First-principles data

When VN (Fm-3m) is measured, the volume is 8.82 Å³/atom (293 K, diffraction). With RPBE+SOC, we obtain for WC-type vanadium(III) nitride (P-6m2) a volume per atom of 8.8 Å3/atom. When unstrained CuGaO2 (R-3m) is measured, the volume is 11.32 Å³/atom (diffraction). Calculations on delafossite copper(I) gallium oxide (+1% equibiaxial strain in (0001)) with DFT-PBEsol yield a volume per atom of 11.1 Å3/atom. With DFT (r2SCAN), we obtain for δ-hafnium(III) nitride (external pressure of 6 GPa) a N(E) within ~0.2 eV of EF of 0.288 states/eV per atom and an average Fermi velocity of 11.48 10⁵ m/s. With DFT-PBEsol, we obtain for AgCu2Rh (P3m1) an electrical resistivity at 300 K of 10.3 micro-ohm cm.